* B2PSb (P-4m2), at 2 GPa: GW (G0W0@PBEsol) calculated lowest direct bandgap 1.153 eV
* rock-salt PbSe (Fm-3m), -2.4% biaxial strain in the (001) plane: DFT-LDA (remark: without LO-TO splitting) highest-frequency Γ mode without LO–TO splitting 73 cm⁻¹ [measured: unstrained PbSe (Fm-3m): zone-centre TO phonon 44 cm⁻¹ (300 K)]
* Ta2W3 (R-3m, rhombohedral): PBE+rVV10L DOS within ~0.2 eV of EF 0.417 states/eV per atom
* hexagonal close-packed Ti: GGA-PBE atomic volume 17.5 Å³/atom [measured: volume 17.66 Å³/atom (diffraction)]
* AlCu (P4/mmm, tetragonal): GGA-PBEsol calculated band gap 0.00 eV [measured: AlCu (C2/m): band gap 0 eV (metallic, no gap)]
* ZnSe: DFT-LDA electron band mass 0.08 m_e [measured: electron mass 0.16 m_e (cubic)]
* Cu2O (Pn-3m, cubic): GW (G0W0@LDA) calculated band gap 1.38 eV [measured: band gap 2.16 eV]
* GaB2N2P (P3m1, trigonal), lattice fixed to that of AlB2N2P: HSE03 calculated lowest direct bandgap 2.086 eV
* LiAg7 (Fm-3m, cubic): GGA-PBEsol atomic volume 16.4 Å³/atom
* CaZn2Sb2 (P-3m1, trigonal), at 1.5 GPa: r²SCAN relative volume change -2.800 %
* Ti3CdC (Pm-3m, cubic): GGA-PBE softest optical mode frequency at q = 0 (negative if unstable) 157.1 cm⁻¹
* AlB2N3 (I-4m2), +0.5% biaxial strain in the (100) plane: GGA-PBEsol atomic volume 7.3 Å³/atom
* YAlN2 (P3m1, trigonal): GGA-PBEsol ε(0) 12.5
* Y2B (R-3m), on the lattice of Y2C: GGA-PBEsol resistivity–mean free path product in the basal plane 9.245 10⁻¹⁶ Ω m², (ρλ)_c 16.79 10⁻¹⁶ Ω m²
* GeSi3 (P3m1, trigonal), -0.5% uniaxial deformation along [0001]: r²SCAN a-axis length 3.868 Å, c 6.360 Å, ρ_calc 3.161 g/cm^3, mean distance to the closest neighbouring atom 2.365 Å, shortest Ge nearest-neighbour distance 2.381 Å, longest Ge bond length in the first coordination shell 2.406 Å
* hexagonal NbB2, +2% uniaxial deformation along [11-20]: GGA-PBEsol DOS within ~0.2 eV of EF 0.330 states/eV per atom, Fermi velocity averaged over the Fermi surface 8.188 10⁵ m/s, directionally averaged bare plasma frequency 8.304 eV, directionally averaged resistivity–mean free path product 6.337 10⁻¹⁶ Ω m², ΔE vs. the undeformed cell 5.939 meV/atom, σ (uniaxial, tension positive) 10.24 GPa
* Ag2CuAl (I-4m2, tetragonal): PET-MAD-S 1.6 (machine-learned potential) (remark: without LO-TO splitting) highest-frequency Γ mode without LO–TO splitting 229 cm⁻¹
* MgCu2-type YPt2, lattice fixed to that of LaPt2: LDA+SOC DOS within ~0.2 eV of EF 0.554 states/eV per atom
* RbBiS2 (R-3m, rhombohedral): GGA-PBEsol Voigt–Reuss–Hill shear modulus 23.69 GPa, Young's modulus E in the Hill approximation 59.75 GPa, elastic modulus C11 76.34 GPa, elastic modulus C12 21.49 GPa, elastic modulus C13 27.66 GPa
* AlBP2 (P-4m2, tetragonal), -2.25% isotropic strain within the (110) plane: GGA-PBEsol calculated band gap 0.32 eV
* MgO (Fm-3m): WC directionally averaged hole effective mass (harmonic mean) 0.848 m_e
* antiperovskite Sc3AlC (Pm-3m, cubic): GGA-PBEsol ν (Hill average) 0.176, polycrystalline P-wave velocity 8.317 km/s, vt (polycrystal) 5.212 km/s, Debye characteristic temperature from elastic data 653.6 K
* wulfenite (PbMoO4): DFT-LDA formation enthalpy -2.12 eV per atom [measured: formation enthalpy -1052.3 kJ/mol (wulfenite, 298 K)]
* defect chalcopyrite ZnAl2Se4: PBE0@PBE calculated band gap 3.93 eV [measured: band gap 3.68 eV (single crystal, 10 K, direct, from A exciton series limit, E||c, excitonic reflection spectra)]